GGA-PBEsol run on ordered Cd0.25Hg0.25Zn0.5Se (space group No. 8) finished: V/N = 25.3 Å³ per atom
r²SCAN run on Ti4CuZn (space group No. 123) finished: ρλ along the c-axis = 20.88 10⁻¹⁶ Ω m²
r²SCAN run on ZrCu2Ge (space group No. 194) finished: bulk resistivity at room temperature = 29.0 μΩ-cm
HSE12s run on Mg2Rh3In (space group Cmmm), -2.25% uniaxial strain along [100] finished: calculated band-gap energy = 0.00 eV
r²SCAN run on Ba5In (space group No. 123), +2.4% (100) biaxial strain finished: electronic density of states near the Fermi level (within about 0.2 eV) = 1.429 states/eV per atom, energy difference ΔE with respect to the unstrained lattice = 4.816 meV atom⁻¹, direction-averaged in-plane stress σ_ip (positive for tension) = 0.572 GPa
MACE-MPA-0 (machine-learned potential) run on ScTiP2 (space group No. 166) finished: shear modulus (VRH average) = 94.66 GPa, E_VRH = 225.8 GPa, elastic stiffness c11 = 230.5 GPa, elastic stiffness c12 = 46.09 GPa, elastic stiffness c13 = 78.93 GPa, elastic stiffness c33 = 235.9 GPa
r²SCAN run on ferroelectric LiTaO3 (space group No. 161), -1.6% (10-10) biaxial strain finished: energy difference ΔE with respect to the unstrained lattice = 5.293 meV atom⁻¹, direction-averaged in-plane stress σ_ip (positive for tension) = -5.123 GPa
GGA-PBEsol run on LaScCu2 (space group No. 123), cell parameters taken from LaScZn2 finished: lowest q = 0 optical phonon frequency ν_opt (minus sign if imaginary) = 61.65 cm-1
mBEEF run on Sr3Zn3BiAs2H3 (space group No. 146) finished: V/N = 20.3 Å³ per atom
r²SCAN run on Rb3BAs2 (space group No. 15), +1.8% [001]/[010] shear strain (remark: without LO-TO splitting) finished: ω_max(Γ) = 992 cm-1
r2SCAN+SOC run on ScSn (space group No. 63) finished: V/N = 23.7 Å³ per atom
GGA-PBEsol run on Ag3Al5 (space group No. 10) finished: bulk resistivity at room temperature = 7.8 μΩ-cm
HSE run on Cd2Fe3Si (space group No. 166), biaxially strained by +2.4% in the (0001) plane, cell otherwise fixed (remark: without LO-TO splitting) finished: ω_max(Γ) = 379 cm-1
r²SCAN run on MgLa2SnO6 (space group No. 148), +1.6% strain applied along the [0001] axis finished: V/N = 13.0 Å³ per atom
GGA-PBEsol run on Ti2Cd (space group No. 139) finished: electronic density of states near the Fermi level (within about 0.2 eV) = 0.648 states/eV per atom, avg. Fermi velocity v_F = 2.867 10⁵ m/s
r²SCAN run on Cd6HgSe3Te4 (space group No. 160) finished: lowest q = 0 optical phonon frequency ν_opt (minus sign if imaginary) = 15.16 cm-1, mean κ_lat (T = 300 K) = 1.838 W m-1 K-1, lattice thermal conductivity κ_⊥ (normal to c) at 300 K = 1.984 W m-1 K-1, phonon thermal conductivity along the c-axis at 300 K = 1.545 W m-1 K-1, κ_l,avg (300 K, no isotope scattering) = 1.852 W m-1 K-1
WC run on Ba3Tl2O5Se (space group No. 123) (remark: doubtful: it includes the strain energy of another functional's geometry) finished: enthalpy of formation = -1.68 eV atom⁻¹
GGA-PBEsol run on Mg2AuGaSe4 (space group No. 121) (remark: doubtful) finished: mean high-frequency relative permittivity = 7.915, long-wavelength index of refraction (isotropic average) = 2.813
r²SCAN run on ordered MgSn0.5Si0.5N2 (space group No. 121), at 20 GPa finished: lattice parameter a = 4.374 Å, unit-cell edge length c = 9.138 Å, D_calc = 4.777 g/cc, average nearest-neighbor distance = 1.826 Å, minimum distance from Si to its nearest neighbors = 1.722 Å, maximum distance from Si to its first-shell neighbors = 1.722 Å
r²SCAN run on SrGaInS4 (space group No. 125) finished: average electron effective mass = 0.43 m0
GGA-PBEsol run on Ba2AuO4 (space group No. 139) finished: lowest q = 0 optical phonon frequency ν_opt (minus sign if imaginary) = 84.79 cm-1, ab-plane electron-phonon resistivity at 300 K = 28.79 μΩ-cm, phonon resistivity ρ_ph parallel to c at T = 300 K = 16770 μΩ-cm, electron-phonon coupling constant λ = 0.452, 300 K electron mean free path = 7.010 nm
GGA-PBEsol run on Au3NbTe4 (space group No. 215), -2% (110) biaxial strain finished: lowest q = 0 optical phonon frequency ν_opt (minus sign if imaginary) = 35.61 cm-1
r2SCAN+rVV10 run on Ca3Sc2O7 (space group No. 139) finished: V/N = 13.4 Å³ per atom
r2SCAN+D3(BJ) run on HfSe2 (space group No. 166), +3% (0001) biaxial strain finished: energy difference ΔE with respect to the unstrained lattice = 19.39 meV atom⁻¹, direction-averaged in-plane stress σ_ip (positive for tension) = 3.898 GPa
r²SCAN run on ScZnAg2 (space group P4mm), on the lattice of ScAuAg2 finished: electronic density of states near the Fermi level (within about 0.2 eV) = 0.587 states/eV per atom, avg. Fermi velocity v_F = 4.363 10⁵ m/s, orientationally averaged unscreened plasma frequency = 4.672 eV, Drude ħω_p (ab-plane component) = 4.599 eV, c-axis unscreened plasma energy = 4.815 eV, bulk resistivity × MFP, directional mean = 11.92 10⁻¹⁶ Ω m²
PET-MAD-S 1.6 (machine-learned potential) run on Na2In3Br2Cl3 (space group No. 8) finished: V/N = 29.7 Å³ per atom
HISS run on MgSn5 (space group No. 189) finished: calculated band-gap energy = 0.00 eV
rVV10 run on WTiS2Se2 (space group No. 156) finished: enthalpy of formation = -0.89 eV atom⁻¹
r²SCAN run on Cu2HgGeS2Te2 (space group No. 5) finished: minimum distance from Te to its nearest neighbors = 2.596 Å, maximum distance from Te to its first-shell neighbors = 2.799 Å
PET-OMAD-S (machine-learned potential) run on AlLaAg2 (space group No. 166) finished: shear modulus (VRH average) = 24.89 GPa, E_VRH = 66.28 GPa, elastic stiffness c11 = 118.1 GPa, elastic stiffness c12 = 58.22 GPa, elastic stiffness c13 = 41.31 GPa, elastic stiffness c33 = 85.55 GPa
DFT-LDA run on Ta2TiWC2 (space group No. 156) finished: calculated band-gap energy = 0.00 eV
GGA-PBEsol run on BiSbO4 (space group No. 36) finished: static relative permittivity = 53.4; vs measured: BiSbO4 (C2/c): static permittivity = 20.1 (powder, dielectric measurement at 1 MHz)